Simulation summary

compound & space group & case & method & remark & result & observed \\
\hline
Y2RuSi & No. 38 & - & WC & - & computed electronic band gap 0.00 eV & - \\
Al4NP3 & No. 38 & - & DFT (PBEsol) & - & average volume per atom 17.5 A^3/atom & - \\
TaTiSi & No. 139 & - & PET-OMat-S (machine-learned potential) & - & single-crystal elastic constant C44 98.88 GPa; Poisson's ratio (Voigt–Reuss–Hill average) 0.273; speed of sound (longitudinal, polycrystalline) 5.637 km/s; transverse sound velocity vt of the polycrystalline aggregate 3.149 km/s; Debye temperature from elastic constants 416.8 K & - \\
Sr4CaS5 & I4/mmm & - & DFT (PBEsol) & - & E_form -2.20 eV/atom & - \\
Sc4Mo4Sn3Ge & No. 107 & - & DFT (PBEsol) & - & mean density of states in a window of roughly ±0.4 eV centred on EF 0.764 states/eV per atom & - \\
GaAlB3N5 & No. 160 & at p = 5 GPa & DFT (r2SCAN) & - & lowest zone-center optical phonon frequency (negative if imaginary) 131.2 1/cm; average κL at room temperature 55.22 W/(m·K); phonon thermal conductivity perpendicular to the c-axis at room temperature 71.42 W/(m·K); isotopically pure lattice thermal conductivity κ_pure at room temperature, averaged over x, y and z 58.55 W/(m·K) & - \\
Ti3MoW2Ge2Si & No. 38 & - & DFT (LDA) & - & mean density of states in a window of roughly ±0.4 eV centred on EF 0.751 states/eV per atom; energy relative to the composition-weighted average of Ti3Mo3Ge2Si and Ti3W3Ge2Si in their P-62m forms -1.263 meV per atom & - \\
ZrSnS2Se2 & No. 6 & at p = 6 GPa & rVV10 & - & average volume per atom 22.4 A^3/atom & - \\
Nb2TaMo & No. 47 & - & hybrid DFT (HSE06) & doubtful: it includes the strain energy of another functional's geometry & E_form -0.07 eV/atom & - \\
SnZnSe2 & P63mc & - & r2SCAN+rVV10 & - & mass density 5.386 g/cc; nearest-neighbor distance averaged over all atoms 2.542 Å; length of lattice vector a 3.978 Å; lattice constant c 15.39 Å; average distance from the Se site to its first coordination shell 2.591 Å & - \\
TaHf2AlB8 & No. 191 & - & MS2 & - & computed electronic band gap 0.00 eV & - \\
Ba2SbNbO6 & No. 12 & - & r2SCAN+D3(BJ)-ATM & without LO-TO splitting & ω_max(Γ) 738 1/cm & - \\
Ba4MgTe5 & No. 166 & - & DFT (PBEsol) & - & Debye temperature from elastic constants 171.9 K & - \\
Mg3SSe2 & No. 71 & - & PET-OMAD-S (machine-learned potential) & - & Hill-averaged shear modulus GH 44.74 GPa; VRH-averaged elastic modulus E 109.1 GPa; Poisson's ratio (Voigt–Reuss–Hill average) 0.220; speed of sound (longitudinal, polycrystalline) 5.740 km/s; transverse sound velocity vt of the polycrystalline aggregate 3.440 km/s; Debye temperature from elastic constants 422.8 K & - \\
HfTaMo2 & No. 225 & - & PBEsol+DMFT & - & max. long-lived d moment (PM state) 0.164 μB; instantaneous d-shell moment (maximum over sites) 1.760 μB; quasiparticle mass enhancement 1.102 & - \\
Ti2HfVGe2 & P-4m2 & - & DFT (r2SCAN) & - & E_form -0.53 eV/atom & - \\
Sn7Ge4Si & No. 156 & (0001) biaxial strain, ε = +1.6% & MACE-MPA-0 (machine-learned potential) & - & average volume per atom 30.3 A^3/atom & - \\
Ti4AuSnC2 & No. 187 & - & PET-OMAD-S (machine-learned potential) & - & single-crystal elastic constant C44 57.92 GPa; Poisson's ratio (Voigt–Reuss–Hill average) 0.296; speed of sound (longitudinal, polycrystalline) 5.498 km/s; transverse sound velocity vt of the polycrystalline aggregate 2.961 km/s; Debye temperature from elastic constants 408.3 K & - \\
BaAl2O4 & P6322 & +3.6% shear strain between [1-100] and [0001] & DD-PBE0 & - & computed electronic band gap 7.35 eV & BaAl2O4 (P63): optical gap = 6.5 eV (roughly, at 10 K, by ultraviolet excitation spectroscopy, on a powder) \\
CuAgGa2S2Se2 & No. 1 & - & MACE-MPA-0 (machine-learned potential) & - & bulk modulus 58 GPa & - \\
Hf2SnS5Se & No. 156 & - & SevenNet-0+D3(BJ) (machine-learned potential) & without LO-TO splitting & ω_max(Γ) 333 1/cm & - \\
NaLiMgS2 & No. 156 & - & DFT (PBEsol) & - & single-crystal elastic constant C33 52.28 GPa; single-crystal elastic constant C44 21.27 GPa; Poisson's ratio (Voigt–Reuss–Hill average) 0.256; speed of sound (longitudinal, polycrystalline) 5.762 km/s; transverse sound velocity vt of the polycrystalline aggregate 3.300 km/s; Debye temperature from elastic constants 407.3 K & - \\
NbRhPtZn & No. 119 & - & SevenNet-0 (machine-learned potential) & - & single-crystal elastic constant C44 34.86 GPa; Poisson's ratio (Voigt–Reuss–Hill average) 0.430 & - \\
TaPt2Cu & No. 139 & - & DFT (r2SCAN) & - & average volume per atom 14.8 A^3/atom & - \\